Q: What does PBE+U give for CoNa2Se2O8 (space group #15)?
A: The energy of formation is -1.51 eV per atom.

Q: What does DFT-PBEsol give for Y2BeAs2Te (space group #187)?
A: The energy of formation is -0.80 eV per atom.

Q: What does DFT-PBEsol give for HfSiC2 (space group P63mc)?
A: The energy of formation is -0.02 eV per atom.

Q: What does MACE-MPA-0 (machine-learned potential) give for MgAs2O6 (space group #136)?
A: The energy of formation is -1.65 eV per atom.

Q: What does DFT-r2SCAN give for Ir2Hf (space group #227)?
A: The energy of formation is -0.72 eV per atom.

Q: What does DFT-PBE give for Hf3NbSi8 (space group C222)?
A: The energy of formation is -0.52 eV per atom.

Q: What does rSCAN give for In4PAsSb2 (space group #39) (remark: doubtful: it includes the strain energy of another functional's geometry)?
A: The energy of formation is -0.28 eV per atom.

Q: What does PBE+D3(BJ) give for Al2SeS (space group #160)?
A: The energy of formation is -0.78 eV per atom.

Q: What does PET-OMAD-S+D3(BJ) (machine-learned potential) give for Hf3Si3N8 (space group Imm2)?
A: The energy of formation is -1.31 eV per atom.

Task: estimate the DFT-PBE result for TiCr2Ge6 (space group C222).
Answer: energy of formation -0.07 eV per atom

Task: estimate the MACE-MPA-0 (machine-learned potential) result for Ag2NiMn (space group #123).
Answer: energy of formation 0.26 eV per atom

Q: What does DFT-PBEsol give for Pb7SSe3Te3 (space group #8)?
A: The energy of formation is -0.45 eV per atom.

Q: What does PBE+D3(BJ) give for Mo2SSe2Te (space group #156)?
A: The energy of formation is -0.63 eV per atom.

Q: What does WC give for Pb2TiSnO6 (space group P4/mmm) (remark: doubtful: it includes the strain energy of another functional's geometry)?
A: The energy of formation is -1.88 eV per atom.

Q: What does rev-vdW-DF2 give for WAs2 (space group I4/mmm)?
A: The energy of formation is 0.27 eV per atom.

Q: What does SCAN give for Ti3C2Al (space group #194) (remark: doubtful: it includes the strain energy of another functional's geometry)?
A: The energy of formation is -0.91 eV per atom.

Q: What does SevenNet-l3i5 (machine-learned potential) give for Mn2VTiB2 (space group #42)?
A: The energy of formation is -0.52 eV per atom.

Q: What does DFT-PBEsol give for NbBiSn2O6 (space group #38)?
A: The energy of formation is -1.67 eV per atom.

Task: estimate the DFT (LDA) result for NiAgCu4 (space group Cm) (remark: doubtful: it includes the strain energy of another functional's geometry).
Answer: energy of formation 0.13 eV per atom

Q: What does DFT-PBEsol give for a 2D sheet of arsenious oxide (As2O3)?
A: The energy of formation is -1.21 eV per atom.

Q: What does DFT-r2SCAN give for Ti3Ta3Al2C4 (space group P-3m1)?
A: The energy of formation is -0.85 eV per atom.

Q: What does DFT-PBE give for CoCr2P3 (space group #6)?
A: The energy of formation is -0.56 eV per atom.

Task: estimate the DFT-PBEsol result for GaAuSeTe (space group #9).
Answer: energy of formation -0.23 eV per atom

Q: What does DFT-r2SCAN give for AlMn2W (space group #225) (remark: doubtful)?
A: The energy of formation is -0.10 eV per atom.

Task: estimate the DFT (LDA) result for H2CdTiO4 (space group #6).
Answer: energy of formation -2.09 eV per atom

Q: What does MACE-MPA-0 (machine-learned potential) give for Ti3LiS6 (space group #164) (remark: doubtful: it includes the strain energy of another functional's geometry)?
A: The energy of formation is -1.33 eV per atom.

Task: estimate the DFT-r2SCAN result for sudburyite (palladium monoantimonide) (relaxed from P63/mmc).
Answer: energy of formation -0.44 eV per atom

Q: What does r²SCAN+rVV10 give for InV2CoH6 (space group Amm2) (remark: doubtful: it includes the strain energy of another functional's geometry)?
A: The energy of formation is 0.11 eV per atom.

Q: What does SCAN give for W6TaTi (space group #47) (remark: doubtful: it includes the strain energy of another functional's geometry)?
A: The energy of formation is -0.07 eV per atom.

Q: What does AM05+SOC give for Ge2Bi2SeTe4 (space group #8) (remark: doubtful: it includes the strain energy of another functional's geometry)?
A: The energy of formation is -0.10 eV per atom.

Q: What does DFT-PBEsol give for InScYN3 (space group #156)?
A: The energy of formation is -1.21 eV per atom.

Q: What does DFT (LDA) give for delta′-dititanium nitride?
A: The energy of formation is -1.59 eV per atom.
In the lab, Ti2N (P42/mnm) shows a formation enthalpy of -397.4 kJ/mol (handbook value quoted as experimental).